Computed values

Crystal & Symmetry & Case & Functional & Remark & Result & lab value \\
\hline
orthorhombic Cd1 O2 Sn1 & Imma, no. 74 & - & PBE+D3(BJ) & - & formation energy -1.05 eV per atom & - \\
trigonal Al1 Ga1 In1 Sb3 & P3m1, no. 156 & - & GGA-PBEsol & without LO-TO splitting & highest zone-center phonon frequency 312 cm⁻¹ & - \\
trigonal Mo1 Si1 Sn1 & P3_212, no. 153 & - & r2SCAN+D3(BJ) & without LO-TO splitting & highest zone-center phonon frequency 342 cm⁻¹ & - \\
trigonal Hf2 S10 Sn1 Zr2 & P-3m1, no. 164 & - & PBE+D3(BJ) & - & volume 21.8 Å³ per atom & - \\
A15 Mo3Ga & Pm-3n, no. 223 & uniaxial strain ∥ [001]: -1.5% & PET-OMat-S (machine-learned potential) & - & volume 15.1 Å³ per atom & unstrained Mo3Ga (Pm-3n): volume = 15.11 Å³/atom (300 K, diffraction) \\
Mo1 Se1 Te1 & - & two-dimensional crystal & HSE06 hybrid DFT & doubtful & electron affinity 4.80 eV & - \\
Ba2NF & P-3m1 & - & PET-MAD-S 1.6 (machine-learned potential) & - & formation energy -2.00 eV per atom & - \\
cubic Ba1 O3 Ti1 & Pm-3m, no. 221 & at the lattice parameters of PbTiO3 & GGA-PBE & - & calculated smallest direct gap 1.925 eV & unstrained Ba1 O3 Ti1 (Pm-3m): band gap = 3.41 eV (thermal gap from high-temperature equilibrium conductivity (above 600 C), conductivity minimum vs PO2) \\
rock-salt AlN & - & - & MACE-MPA-0 (machine-learned potential) & - & volume 8.3 Å³ per atom & AlN (P63mc): volume = 10.43 Å³/atom (diffraction) \\
trigonal Hf1 Mo1 N2 & P-3m1, no. 164 & (10-10) biaxial strain, ε = +0.8% & GGA-PBE & - & volume 11.1 Å³ per atom & - \\
Ni15Al4Ge & P4/mmm & +2.25% shear strain between [110] and [001] & GGA-PBEsol & - & net magnetic moment 0.14 μB per atom & - \\
TiTaMoCo9 & P4mm & - & EAM (force field) & - & elastic constant C44 102.0 GPa & - \\
GeS & R3m & - & RPBE & doubtful: it relaxed to a cell whose proportions differ from the given one's by over 8% & elastic constant C33 10.34 GPa; elastic constant C44 21.19 GPa; Poisson's ratio (Hill average) 0.217; longitudinal speed of sound in a polycrystal 3.227 km/s; transverse speed of sound in a polycrystal 1.940 km/s; elastic Debye temperature 225.7 K & - \\
tetragonal Co2 In1 Zr2 & P4/mbm, no. 127 & uniaxial strain ∥ [100]: +3% & GGA-PBEsol & - & lattice constant c 3.225 Å; density 8.327 g/cm³; mean distance to the nearest neighbour 2.640 Å; shortest distance from Zr to its first shell of neighbours 2.626 Å; longest distance from Zr to its first shell of neighbours 2.713 Å; mean transverse strain -1.036 % & unstrained Co2 In1 Zr2 (P4/mbm): a = 7.205, c = 3.316 Å (powder, X-ray diffraction) \\
cubic ordered In0.25Al0.75As & P-43m, no. 215 & uniaxial ε_[001] = +2.25%, ε⊥ = 0 & GGA-PBE & doubtful & mean electronic relative permittivity 11.23; long-wavelength refractive index (mean over directions) 3.352 & - \\
Hf3W3CN5 & P3m1 & - & GGA-PBE & - & density 14.65 g/cm³; mean distance to the nearest neighbour 2.196 Å; lattice constant a 3.145 Å; lattice constant c 15.47 Å; mean distance from the W site to its 6 nearest neighbours 2.210 Å & - \\